Computed values

formula & space group & case & functional & remark & result & observed \\
\hline
Se2Te & C2 & neutral Se vacancy, 24-atom supercell, Te-rich conditions & optB88-vdW & doubtful: it includes the strain energy of another functional's geometry & formation energy 1.05 eV & - \\
MgRu2V & P4/mmm & neutral vanadium vacancy, 32 atoms/cell & HSE06 & - & near-Fermi-level density of states (DOS, window half-width ≈ 0.4 eV) 0.593 states/eV per atom & - \\
Ir3Ni & I4/mmm & (100) surface, 3.7 Å film & PBEsol & - & calculated band-gap energy 0.00 eV & - \\
CdHg2Se2Te & Cmc21 & - & PET-OMat-S (machine-learned potential) & - & volume per atom 32.5 Å³/atom & - \\
Lu2MgO6Ti & P21/c & Sc replacing Ti, 1/4 substitution & r2SCAN+rVV10 & - & total spin magnetic moment of the cell 1 μB; maximum local spin moment 0.103 μB & - \\
inverse trirutile O6V2W(100) surface & - & film thickness 4.6 Å & HSE12s & - & ionization potential 7.53 eV & - \\
C5MoSi3W & R3m & Ge replacing C (next to 1 Mo and 3 Si), 1/20 substitution & WC & doubtful: it includes the strain energy of another functional's geometry & energy of substitution 2.53 eV & - \\
Sr2SbBr & I41/amd & - & LDA & - & compression modulus 33 GPa & - \\
Ag2F8GaNi(010) surface & Cmmm & film thickness 7.4 Å & SevenNet-0 (machine-learned potential) & - & surface energy σ 0.09 J m-2 & - \\
Co2P2Zr & P-3m1 & - & MS-PBEl & doubtful: it includes the strain energy of another functional's geometry & E_form -0.87 eV atom⁻¹ & - \\
Ag3Au2La3 & P-62m & neutral H at an interstitial site, 24 atoms/cell & r²SCAN & - & near-Fermi-level density of states (DOS, window half-width ≈ 0.4 eV) 0.680 states/eV per atom & - \\
InO4V-V & - & Fe replacing In, 1/4 substitution & PBEsol+SOC & - & total spin magnetic moment of the cell 4.996 μB; maximum local spin moment 3.862 μB; highest atom-resolved orbital moment m_L in absolute value 0.022 μB & - \\
C3Ti2W2(110) surface & C2/m & film thickness 8.7 Å & r2SCAN+SOC & - & vacuum work function 3.26 eV & - \\
Pd3S2Sb2 & I213 & neutral S vacancy, 28-atom simulation cell, with respect to the elemental phases & HSE06 & doubtful: it includes the strain energy of another functional's geometry & formation energy 1.03 eV & - \\
MgSn2Y & P4/mmm & - & r²SCAN & - & near-Fermi-level density of states (DOS, window half-width ≈ 0.4 eV) 0.467 states/eV per atom & - \\
GeSi(001) surface & Pmma & H-passivated thin film, t = 16.6 Å & PBEsol & - & ionization potential 4.51 eV & - \\
CoNb2Si2(010) surface & C2/m & film thickness 3.7 Å & HSE06 & doubtful: it includes the strain energy of another functional's geometry & surface energy σ 2.80 J m-2 & - \\
TiNb3Si2 & Fmm2 & - & vdW-DF-cx & doubtful: it includes the strain energy of another functional's geometry & E_form -0.64 eV atom⁻¹ & - \\
NpOS & P4/nmm & neutral O vacancy, 24-atom cell & BEEF-vdW & - & near-Fermi-level density of states (DOS, window half-width ≈ 0.4 eV) 1.259 states/eV per atom; spin polarisation of the electronic states near the Fermi level 99.94 %; total spin magnetic moment of the cell 26 μB; maximum local spin moment 3.366 μB & - \\
Ta3Fe3Co5Sn & Cm & - & PBEsol & - & near-Fermi-level density of states (DOS, window half-width ≈ 0.4 eV) 1.163 states/eV per atom; spin polarisation of the electronic states near the Fermi level -22.37 %; maximum local spin moment 1.812 μB; ΔE_mix vs. R3m Ta3Fe8Sn and R3m Ta3Co8Sn 0.402 meV per atom & - \\
Mg3Pd4Sb & R-3m & Bi replacing Sb, 1/4 substitution & r²SCAN & - & near-Fermi-level density of states (DOS, window half-width ≈ 0.4 eV) 0.292 states/eV per atom & - \\
Bi2Cl9Cs3(10-11) surface & P321 & film thickness 10.8 Å & PBEsol & - & CBM depth below vacuum 3.24 eV & - \\
Fe3S & I-4 & - & PBEsol & - & net magnetization 1.38 Bohr magnetons per atom & - \\
CaMnNiP2 & I-4m2 & neutral Ca vacancy, 25-atom cell, from the pure elements & r²SCAN & doubtful: it relaxed to a cell whose proportions differ from the given one's by over 8% & formation energy 2.90 eV & - \\
F4MgPd & - & thin film exposing the (010) face, ~13 Å thick ({110} of the parent tetragonal lattice), outermost F replaced by Br & r²SCAN & - & near-Fermi-level density of states (DOS, window half-width ≈ 0.2 eV) 0.779 states/eV per atom & - \\
In6Mg5Sr & Cmmm & - & PBEsol & - & volume per atom 24.0 Å³/atom & - \\
Ba2V2O7 & C2/m & (110) surface, 18.5 Å film & HSE06 & - & calculated band-gap energy 5.06 eV & bulk Ba2V2O7 (P-1): band gap = 3.09 eV (powder, UV-visible absorption edge) \\
Ag2Cs2MgS4Zn & C222 & - & DD-RSH-CAM & - & median energy of optical excitations 7.930 eV & - \\
Cu2NiRu(11-20) surface & R3m & film thickness 3.9 Å & HSE06 & - & calculated band-gap energy 0.00 eV & - \\
NbMo6 & R-3m & (0001) surface, 6.4 Å film & LDA & - & vacuum work function 3.70 eV & - \\
Sn2HgS3 & I4/mmm & (100) surface, 3.9 Å film & r2SCAN+SOC & - & CBM depth below vacuum 4.02 eV & - \\
MgAcReO6 & P312 & (11-20) surface, 5.2 Å film & HSE06 & - & CBM depth below vacuum 4.31 eV & - \\